PBE0 gives zinc-blende AlP (F-43m) a calculated lowest direct bandgap of 4.932 eV. Measurements on AlP (F-43m) find a smallest direct gap of 3.62 eV (experimental value from Madelung's handbook). PW91 predicts that PbZrO3 (Amm2) (+0.5% biaxial strain in the (010) plane) has a calculated lowest direct bandgap of 2.941 eV. HSE06@PBE gives CdZn<sub>3</sub>O<sub>4</sub> (Cm) a calculated lowest direct bandgap of 1.938 eV. When CdZn3O4 (alloy, P63mc) is measured, the band gap is 2.46 eV (film, near-band-edge luminescence). GW (G0W0 from PBEsol) predicts that Cu2InAlO4 (P-3m1) (-1.5% uniaxial strain along [0001]) has a calculated lowest direct bandgap of 2.488 eV. r²SCAN predicts that InBP<sub>2</sub> (R3m) (remark: doubtful: the gap is so narrow that the bands may be crossed or inverted) has a calculated lowest direct bandgap of 0.491 eV. GW (G0W0 from PBE) gives rutile titanium(IV) oxide (+3.6% equibiaxial strain in (001), other strain components zero) a calculated lowest direct bandgap of 3.207 eV. When unstrained TiO2 (rutile, P42/mnm) is measured, the smallest direct gap is 3.2 eV. PBE0@PBE predicts that MgZnO2 (Cm) (+0.75% uniaxial strain along [100]) has a calculated lowest direct bandgap of 4.314 eV. Measurements on MgZnO2 (alloy, P63mc) find a band gap of 4.5 eV (film). HSE06 predicts that WMoSe4 (P-6m2) (+1.5% biaxial strain in the (0001) plane) has a calculated lowest direct bandgap of 1.706 eV. When unstrained WMoSe4 (alloy, P63/mmc) is measured, the smallest direct gap is 1.6 eV (80 K, reflectance). PBEsol gives GaAl<sub>2</sub>P<sub>3</sub> (P3m1) (in the InAl<sub>2</sub>P<sub>3</sub> lattice) a calculated lowest direct bandgap of 1.607 eV. r²SCAN predicts that In<sub>3</sub>Ga<sub>2</sub>AlP<sub>6</sub> (Cm) has a calculated lowest direct bandgap of 1.396 eV. LDA gives K<sub>2</sub>TaNbO<sub>6</sub> (P4/mmm) (shear strain of +5.4% between the [001] and [100] directions) a calculated lowest direct bandgap of 1.956 eV. HSE06@PBE gives GaAlAs<sub>2</sub> (P2/m) a calculated lowest direct bandgap of 0.673 eV. HSE06@PBE predicts that K<sub>2</sub>Na<sub>2</sub>OI<sub>2</sub> (I4/mmm) has a calculated lowest direct bandgap of 2.985 eV. PBEsol gives α-quartz SiO2 (P3121) a calculated lowest direct bandgap of 5.905 eV. Measurements on SiO2 (P42/mnm) find an optical gap of 8.75 eV (single crystal, 290 K, optical absorption threshold). GW (G0W0 from PBE) predicts that NiAs-type magnesium telluride (P6<sub>3</sub>/mmc) (biaxially strained by +2% in the (10-10) plane) has a calculated lowest direct bandgap of 2.916 eV. In the lab, unstrained MgTe (F-43m) shows a band gap of 3.5 eV (quoted in the Experimental column of Table 1). HSE06@PBE predicts that B8N7As (Fmm2) has a calculated lowest direct bandgap of 2.954 eV. PBE0@PBE predicts that K<sub>5</sub>Cl<sub>4</sub>I (P4/mmm) has a calculated lowest direct bandgap of 5.540 eV. HSEsol predicts that Sn<sub>2</sub>ZrTiO<sub>6</sub> (R3m) has a calculated lowest direct bandgap of 3.414 eV. HSEsol gives Hf2TiGeO8 (Cm) a calculated lowest direct bandgap of 4.705 eV. PBE0@PBE predicts that GaAl<sub>2</sub>N<sub>3</sub> (C222) (biaxially strained by +2% in the (100) plane) has a calculated lowest direct bandgap of 4.973 eV. In experiments on GaAl2N3 (alloy, P63mc), the band gap is 4.87 eV (film, optical transmittance and reflectance). GW (G0W0 from PBE) gives GaB3N3P (P3m1) a calculated lowest direct bandgap of 1.859 eV. PBEsol+U predicts that Pb<sub>2</sub>SnTiO<sub>6</sub> (Imm2) has a calculated lowest direct bandgap of 2.467 eV. PBE0@PBE gives zinc monosulfide (P6<sub>3</sub>mc) (in the ZnSe lattice) a calculated lowest direct bandgap of 3.172 eV. In the lab, unstrained ZnS (F-43m) shows a band gap of 3.7 eV (295 K, optical transmission). PBEsol0 gives cubic strontium titanium trioxide (Pm-3m) a calculated lowest direct bandgap of 4.314 eV. Experiment gives SrTiO3 (Pm-3m) a smallest direct gap of 3.85 eV (spectroscopic ellipsometry at room temperature).